According to PET-OMat-S (machine-learned potential), Sc6Si2BC (space group #12) has a G_VRH of 48.10 GPa, a Hill-averaged Young's modulus of 122.4 GPa, a Poisson's ratio (Voigt–Reuss–Hill average) of 0.272, a longitudinal acoustic velocity (polycrystalline average) of 6.904 km/s, a transverse elastic wave velocity in the polycrystal of 3.861 km/s and a Debye temperature from elastic constants of 488.8 K. According to MEAM (force field), fcc Ni (-0.75% strain applied along the [111] axis) has a mean atomic volume of 10.9 Å³/atom. When unstrained Ni (Fm-3m) is measured, the volume is 10.94 Å³/atom (293 K, diffraction). At the r2SCAN meta-GGA level, Ga4SiC4 (space group P63mc) (on the lattice of Al4SiC4) shows a G_VRH of 136.1 GPa, a Hill-averaged Young's modulus of 337.5 GPa, an elastic constant C11 of 416.5 GPa, an elastic constant C12 of 147.1 GPa and an elastic constant C13 of 92.29 GPa. At the HSE06 hybrid DFT level, In2Al4As5Sb (space group #156) shows an effective mass of electrons of 0.11 m_0. According to MS2, Li2CuBiS4 (space group I-42m) (remark: doubtful: it includes the strain energy of another functional's geometry) has a heat of formation of -0.60 eV/atom. At the HSE06+D3 level, ZrPt2S6 (space group #12) (-1% strain applied along the [010] axis) shows a calculated energy band gap of 1.88 eV. At the DFT (PBEsol) level, UFe6Ge6 (space group #191) shows a transverse elastic wave velocity in the polycrystal of 2.676 km/s and a Debye temperature from elastic constants of 375.5 K. At the DFT-LDA level, Ta3SnSi (space group #65) (in the Zr3SnSi lattice) (remark: doubtful) shows a density of states N(E) averaged over approximately EF ± 0.2 eV of 0.662 states/eV per atom. At the DFT (PBEsol) level, La6Mn2InGaS14 (space group #143) (collinear AFM, moments changing sign from one (0001) plane to the next) shows a highest spin magnetic moment among all atomic sites of 4.014 μ_B and an E − EFM (FM-initialized reference) of -189.2 meV per Mn atom. At the r2SCAN meta-GGA level, Ru (space group Fm-3m) (+0.5% biaxial strain in the (111) plane) shows a density of states N(E) averaged over approximately EF ± 0.2 eV of 1.046 states/eV per atom, an average electron speed at the Fermi level of 7.030 10⁵ m/s, a strain energy of 1.520 meV per atom and a mean biaxial stress (tension positive) of 3.558 GPa. According to DFT (PBEsol), MgHg7O8 (space group Cm) has a calculated minimum direct energy gap of 0.425 eV. At the r2SCAN meta-GGA level, NbCo4Al3 (space group #139) (+2% (001) biaxial strain) (remark: doubtful) shows a strain energy of 9.810 meV per atom. At the DFT (PBEsol) level, Cd3Hg2Se2Te3 (space group Cm) (+1.6% biaxial strain in the (001) plane) (remark: doubtful: it relaxed to a cell whose proportions differ from the given one's by over 8%) shows a mean atomic volume of 32.6 Å³/atom. According to MS0, Mn6SSeTe4 (space group #156) (remark: doubtful: it includes the strain energy of another functional's geometry) has a heat of formation of -0.49 eV/atom. According to r2SCAN meta-GGA, Li4CdN2 (space group #12) ((0001) biaxial strain, ε∥ = +2.4%, ε⊥ = 0) has a strong-absorption onset (α = 10 μm⁻¹) of 2.264 eV, a spectral reflectance at 589 nm of 27.87 %, a n at 589 nm of 3.219, a n at 193 nm of 1.415 and an extinction coefficient at 193 nm of 1.143. According to r2SCAN meta-GGA, PdNi2CoIn2 (space group #65) has a density of 8.312 g/cm^3, an average nearest-neighbour interatomic distance of 2.596 angstrom, a unit-cell parameter a of 5.176 angstrom, a lattice constant b of 8.859 angstrom, a lattice parameter c of 4.465 angstrom and a mean distance between the cobalt site and the 6 closest atoms of 2.573 angstrom.